First-principles data

crystal  space group  case  expt.  theory  calculated band gap [eV]
cubic ZrCa6Se8  Fm-3m, No. 225  -1.5% (001) biaxial strain  -  GGA-PBEsol  1.47
anatase HfO2  I41/amd  at 6 GPa  HfO2 (monoclinic, P21/c) at ambient pressure: band gap 6.0 eV (approximate)  r2SCAN0  7.33
half-Heusler IrTiSb  F-43m, No. 216  uniaxial strain ∥ [110]: -1.2%  unstrained IrTiSb (F-43m): optical gap 2.4 eV (diffuse reflectance)  LDA  0.71
hexagonal GaPt5  P-62m, No. 189  -  -  HSE  0.00
triclinic Zn2AlSbSO5  P1, No. 1  in the unit cell of ScZn2SbSO5  -  r²SCAN  1.03
orthorhombic GaAl4As5  Imm2, No. 44  -  -  HISS+SOC  2.23
tetragonal Sc2GeSi2  P4/mbm, No. 127  -  -  LDA  0.00
KLiZnSe2  I-4m2  -  -  HSE  2.88
theta-tantalum mononitride  -  +0.75% (10-10) biaxial strain  unstrained TaN (ε, hexagonal B35): band gap 0 eV (a metal, no gap)  HSE  0.00
monoclinic Y6N3S2O  C2/m, No. 12  in the unit cell of Sc6N3S2O  -  GGA-PBEsol  0.00
Sr4Pd3PtAs4  C2  -  -  GGA-PBEsol  0.00
trigonal ZnCdS2  P3m1, No. 156  -1% (0001) biaxial strain  -  HSE  2.30